First-principles data

We ran HSE06 on NbO2F (Amm2, orthorhombic) and found that its calculated bandgap energy is 3.24 eV. As measured, NbO2F (alloy, Pm-3m) has a band gap of 3.1 eV (diffuse reflectance).